Calculated properties

ordered In0.5Ga0.5O [P4mm] by PBE+D3(BJ) -> volume 15.3 Å³/atom
AlB5N6 [Cm], +2.4% biaxial strain in the (001) plane by MACE-MPA-0 (machine-learned potential) -> volume 6.9 Å³/atom
scandium orthoniobate (ScNbO4) [P-4m2] by PBE -> volume 10.8 Å³/atom
In2AlAsSb2 [Imm2], P = 1.5 GPa by PBE -> volume 30.7 Å³/atom
ordered Ga0.75Al0.25P [P-4m2] by PET-OMAD-S+D3(BJ) (machine-learned potential) -> volume 19.7 Å³/atom
NiAuSn6Bi2 [C2], (010) biaxial strain, ε = -0.75% by PBEsol -> volume 24.4 Å³/atom
ordered AlP0.75As0.25 [Amm2], (001) biaxial strain, ε = -3.6% by PW91 -> volume 20.6 Å³/atom
AuAl2 [P-3m1] by AM05 -> volume 16.5 Å³/atom; vs lab value: AuAl2 (Fm-3m): volume = 18.00 Å³/atom (diffraction)
fluorite-type cobalt disilicide, P = 15 GPa by LAK -> volume 11.9 Å³/atom; vs lab value: CoSi2 (Fm-3m) at ambient pressure: volume = 12.87 Å³/atom (diffraction)
Si3C2Ge [P3m1], at 3 GPa by GFN1-xTB (tight binding) -> volume 14.7 Å³/atom
MgZrRuIn [P4mm], under uniaxial strain of +3% in the [110] direction by PBEsol -> volume 18.9 Å³/atom
nickel (Ni) [Im-3m] by LDA -> volume 10.1 Å³/atom; vs lab value: Ni (Fm-3m): volume = 10.94 Å³/atom (diffraction)
Cd2Zn6S7Se [Cm], (010) biaxial strain, ε = -0.75% by Stillinger-Weber (force field) -> volume 21.3 Å³/atom
cubic germanium monotelluride [Fm-3m] by LDA -> volume 25.4 Å³/atom; vs lab value: volume = 26.81 Å³/atom (diffraction)
NiPt3GeSi3 [Pm], (010) biaxial strain, ε = -2.4% by PET-OMat-S (machine-learned potential) -> volume 14.7 Å³/atom
HfSnS4 [P-3m1], P = 2 GPa by PBE+D3(BJ) -> volume 20.9 Å³/atom
CeCdCuO4 [I4mm] by SevenNet-0 (machine-learned potential) -> volume 12.9 Å³/atom
zinc(II) oxide (ZnO) [P4/nmm] by LDA -> volume 12.7 Å³/atom; vs lab value: ZnO (P63mc): volume = 11.90 Å³/atom (298 K, diffraction)
TiMoN2 [P-6], (0001) biaxial strain, ε = +1.5% by PBEsol -> volume 10.5 Å³/atom
NaPbI3 [Pm-3m] by PBEsol -> volume 47.7 Å³/atom
Ba2BiTaO6 [R-3], (0001) biaxial strain, ε = -0.8% by SevenNet-0+D3(BJ) (machine-learned potential) -> volume 15.8 Å³/atom
GaAl5N6 [P3m1] by PET-MAD-S 1.6 (machine-learned potential) -> volume 10.6 Å³/atom
HfMoN2 [P-6m2], P = 6 GPa by PBE -> volume 10.8 Å³/atom
Ni2InSb [P21] by LDA -> volume 15.8 Å³/atom
eta2-AlCu by PET-OMat-S (machine-learned potential) -> volume 14.0 Å³/atom; vs lab value: volume = 14.03 Å³/atom (diffraction)
In2AlN3 [R3] by PBE -> volume 14.1 Å³/atom
LuNiB4 [Pbam] by PBE -> volume 9.3 Å³/atom
Mn4NiZn5 [Cmmm], +1% biaxial strain in the (001) plane by PET-OMat-S (machine-learned potential) -> volume 13.3 Å³/atom
PtS [P42/mmc], -1.5% biaxial strain in the (100) plane by PBEsol -> volume 18.0 Å³/atom; vs lab value: unstrained PtS (P42/mmc): volume = 18.36 Å³/atom (diffraction)
Ca3NP [Pm-3m] by LDA -> volume 19.7 Å³/atom; vs lab value: volume = 21.16 Å³/atom (diffraction)
LaInBi [I41md] by SevenNet-0 (machine-learned potential) (remark: doubtful: it relaxed to a cell whose proportions differ from the given one's by over 8%) -> volume 34.0 Å³/atom
tin(IV) sulfide (SnS2) [Ibam] by r2SCAN+D3(BJ) -> volume 29.2 Å³/atom